First-principles data

- scandium titanium tantalum nitride Sc₇Ti₂TaN₁₀ (space group P1̄, #2): r²SCAN, for the best-conducting or the mean polarisation lowest plasmon energy for the most conductive or the average polarisation 1.98 eV
- Zr₄O₉ (space group P1, #1): DFT (r2SCAN) cell volume per atom 11.2 Å³ per atom
- KLiLaTaO5 (space group P4/nmm): DFT (r2SCAN) (remark: without LO-TO splitting) highest optical phonon frequency at Γ 840 cm-1
- CdGeTeSe (space group P3m1, #156): r²SCAN+rVV10 shear modulus 17 GPa, Young modulus 46 GPa
- cesium sodium iridium fluoride Cs₂NaIrF₆ (space group Fm3̄m, #225): DFT (r2SCAN) bulk modulus 44 GPa
- zirconium selenide ZrSe₂ (space group Fd3̄m, #227): r²SCAN+rVV10 cell volume per atom 26.0 Å³ per atom
- copper magnesium aluminum telluride CuMg₂AlTe₄ (space group I4̄2m, #121): hybrid DFT (HSE06) cell volume per atom 30.6 Å³ per atom
- GaHg₂SCl₂ (space group C2/m, #12): HSEsol computed E_g^dir 2.71 eV, computed band gap with SOC 2.54 eV, mass per unit volume 5.01 g/cm3, formation energy ΔE_cp relative to the most competing phases 24 meV per atom
- BiSr₅S₂F₉ (space group P4mm, #99): hybrid DFT (HSE06) computed energy band gap 1.25 eV
- neptunium tungsten oxide NpWO₆ (space group R3̄, #148): r²SCAN+U, with HSE06's ε∞ frequency of the highest optical mode at the Γ point (LO–TO splitting included) 943 cm-1, maximum refractive index n over all polarization directions 2.52
- Mg2B2O (space group R-3m): DFT (r2SCAN) mass per unit volume 2.99 g/cm3, formation energy ΔE_cp relative to the most competing phases 82 meV per atom, crystal binding energy relative to isolated atoms 4.95 eV atom⁻¹, D(E_F) 0.13 per eV per atom
- calcium lanthanum rhodium oxide CaLa₃Rh₄O₁₄ (space group R3̄m, #166), double counting: following, bands: r2scan, kelvin: 600: r²SCAN+DMFT at 600 K, paramagnetic, with an assumed rate for phonons DMFT-calculated specific electrical resistance at 600 K 382 micro-ohm cm
- Mn₂HgSr₂Ba₂O₉ (space group P321, #150): r²SCAN+U mass per unit volume 6.49 g/cm3, formation energy ΔE_cp relative to the most competing phases 58 meV per atom
- 2H-MoSe₂ (space group P6₃/mmc, #194): HSE06 with spin-orbit coupling where it matters, over all directions CBM effective mass 0.55 m_0; vs experiment: MoSe2 (P63/mmc): electron mass = 0.8 m_e (monolayer)
- cesium potassium palladium carbide Cs₂K₄Pd₃C₆ (space group C2/m, #12): DFT (r2SCAN) shear modulus 15 GPa, Young modulus 39 GPa
- zinc aluminum tin nitride ZnAl₂SnN₄ (space group I4̄, #82): hybrid DFT (HSE06) κ_ph(300 K) along a from HSE06 Boltzmann transport calculations 55.77 W m-1 K-1, κ_lat along the b axis at room temperature from the phonon Boltzmann equation in HSE06 55.77 W m-1 K-1, lattice thermal conductivity along the c axis at room temperature (BTE, HSE06) 54.82 W m-1 K-1, phonon mean-free-path at a normalised accumulated thermal conductivity of 0.5 at room temperature (Peierls–Boltzmann equation, HSE06) 441.9 nm, κ_L,avg (300 K, isotopically pure, BTE, HSE06) 59.41 W m-1 K-1, relative contribution of four-phonon processes to the scattering of heat-carrying modes at room temperature, from the Boltzmann transport equation with HSE06 2.7 %
- lithium iodide Li₂I₃ (space group C2/m, #12): r²SCAN+D4 (remark: without LO-TO splitting) highest optical phonon frequency at Γ 244 cm-1
- Ca-Y-Al compound CaYAl₆ (space group P4/mmm, #123): r²SCAN with the coupling to phonons r2SCAN Sommerfeld coefficient 8.37 mJ/(mol K²)
- Cu₂PmBS₄ (space group I4̄2m, #121): hybrid DFT (HSE06) (remark: 4f levels left out) computed energy band gap 1.09 eV
- MgHgSi2As4 (space group I-4): DFT (r2SCAN) phonon thermal conductivity κ_ph in the direction where it is highest, from the Boltzmann equation with r2SCAN at room temperature 3.68 W m-1 K-1
- Ta₂TiSbTe₆ (space group Fmm2, #42): r²SCAN+rVV10 mass per unit volume 9.04 g/cm3, formation energy ΔE_cp relative to the most competing phases 35 meV per atom, crystal binding energy relative to isolated atoms 4.41 eV atom⁻¹
- calcium aluminum germanide Ca₃Al₂Ge₂ (space group Immm, #71): DFT (r2SCAN) mass per unit volume 3.05 g/cm3, formation energy ΔE_cp relative to the most competing phases -12 meV per atom, crystal binding energy relative to isolated atoms 3.64 eV atom⁻¹, D(E_F) 0.25 per eV per atom
- (0001) 1T-NbS₂ surface: r²SCAN+rVV10 surface energy 0.21 J/m²
- magnesium indium tantalum oxide Mg₂InTaO₆ (space group R3, #146), temperature: 300: Boltzmann equation in PET-MAD, on a structure that the potential relaxed and DFT didn't mean phonon thermal conductivity κ_ph at room temperature from the Peierls-Boltzmann equation with a learned interatomic potential 8.73 W m-1 K-1, lattice thermal conductivity along the most conductive direction at room temperature from the Boltzmann transport equation with a machine-learned potential 9.67 W m-1 K-1, MLIP-BTE phonon thermal conductivity at room temperature, minimised over all directions 8.26 W m-1 K-1, anisotropy factor κ_lat(max)/κ_lat(min) at room temperature from the BTE with MLIP force constants 1.17, direction-averaged LTC in the isotopically pure limit at room temperature (MLP-based phonon BTE) 8.75 W m-1 K-1, avg. phonon linewidth/frequency (300 K, BTE, ML potential) 1.65 %
- YCa₄AsS₄ (space group Immm, #71): r²SCAN+rVV10 shear modulus 47 GPa, Young modulus 113 GPa
- platinum telluride Pt₂Te₃ (space group R3̄m, #166): r²SCAN+D4 shear modulus 35 GPa, Young modulus 89 GPa
- nickel phosphide NiP₂ (space group Pbca, #61): DFT (r2SCAN) cell volume per atom 13.6 Å³ per atom; vs experiment: NiP2 (C2/c): volume = 14.50 Å³/atom (diffraction)
- Cs3CuO3 (space group P21/c): r²SCAN+U shear modulus 12 GPa, Young modulus 32 GPa
- ordered Mg₀.₆₂₅Hg₀.₃₇₅ (space group P6₃/mcm, #193): r²SCAN, from the optical spectrum free-carrier plasma frequency ω_p 5.35 eV
- copper vanadium telluride Cu₂VTe₂ (space group P3̄m1, #164): HSE06+D3 cell volume per atom 19.7 Å³ per atom
- SrMg2As2 (space group P-3m1), (10-11) surface: r²SCAN+rVV10 ionisation energy 3.96 eV
- gadolinium molybdenum oxide Gd₇Mo₇O₃₀ (space group R3̄, #148): r²SCAN+U (remark: the magnetic order is undecided) magnetic moment per atom 1.05 μB per atom